DFT (r2SCAN) predicts that BGe2LiN4 (space group Pc, #7) has a volume of 9 Å³/atom. r2SCAN+U gives Li2O6OsV (space group R3, #146) a volume of 10 Å³/atom. r2SCAN+rVV10 predicts that BaP4Zn5 (space group R3m, #160) has a volume of 20 Å³/atom. r2SCAN+rVV10 predicts that AsGe2Te (space group R-3m, #166) has a volume of 26 Å³/atom. r2SCAN+rVV10 predicts that Br4Cl8Mn5 (space group P1, #1) has a volume of 24 Å³/atom. r2SCAN+U gives C2MnNiO6 (space group R-3, #148) a volume of 10 Å³/atom. r2SCAN+rVV10 gives KSe4SiY (space group P21, #4) a volume of 27 Å³/atom. DFT (PBE) predicts that CuS8 (space group P21212) has a volume of 30 Å³/atom. DFT (PBE) gives B7H3O9 (space group R3, #146) a volume of 27 Å³/atom. PBE0 predicts that CrVO4-type AlO4P has a volume of 10 Å³/atom. Experimentally, AlO4P (P3221) has a volume of 12.88 Å³/atom (298 K, diffraction). DFT (r2SCAN) predicts that CsPbH3 (space group Pm-3m) has a volume of 20 Å³/atom. HSEsol gives AgMg2AlS4 (space group Pmn21) a volume of 22 Å³/atom. DFT (r2SCAN) gives MnNi3O8Zn2 (space group R-3m, #166) a volume of 10 Å³/atom. DFT (r2SCAN) predicts that MgO3V (space group Cmcm, #63) has a volume of 10 Å³/atom. In experiments on MgO3V (Cmmm), the volume is 13.88 Å³/atom (diffraction). DFT (PBE) gives half-Heusler BiCoZr a volume of 20 Å³/atom. r2SCAN+U gives KO2Ti (space group I-42d, #122) a volume of 16 Å³/atom. DFT (r2SCAN) gives BaCdZn (space group Imm2, #44) a volume of 29 Å³/atom. r2SCAN+U gives SrCrO2 (space group Amm2) a volume of 14 Å³/atom. DFT (r2SCAN) gives Ho2Pd2Cd (space group P4/mbm) a volume of 21 Å³/atom. r2SCAN+rVV10 gives LiTl2AlF6 (space group Fm-3m) a volume of 13 Å³/atom. DFT (r2SCAN) gives Li4O5Ru (space group I4/m, #87) a volume of 8 Å³/atom. r2SCAN+rVV10 gives AlLi3S3 (space group C2, #5) a volume of 18 Å³/atom. DFT (r2SCAN) predicts that CaO6V2 (space group C2/m, #12) has a volume of 12 Å³/atom. DFT (r2SCAN) gives InMn2Ni4Sn (space group P4/mmm, #123) a volume of 14 Å³/atom. r2SCAN+D3 predicts that AsBaBiZn2 (space group Pnma, #62) has a volume of 26 Å³/atom. DFT (r2SCAN) predicts that CaCr2Te4 (space group Fd-3m, #227) has a volume of 31 Å³/atom. DFT (r2SCAN) gives Cd2Na2O3 (space group I41md, #109) a volume of 15 Å³/atom. DFT (r2SCAN) gives NaLi2AlF6 (space group R3) a volume of 10 Å³/atom. r2SCAN+rVV10 predicts that PdI2Br (space group C2/c) has a volume of 31 Å³/atom. DFT (PBE) predicts that CrOs (space group P-3m1, #164) (NM calculation) has a volume of 13 Å³/atom. DFT (r2SCAN) predicts that CsCl-type ReTi has a volume of 15 Å³/atom. Experiment gives it a volume of 15.16 Å³/atom (diffraction). DFT (r2SCAN) predicts that Li2MgS4Sn (space group Pc, #7) has a volume of 22 Å³/atom.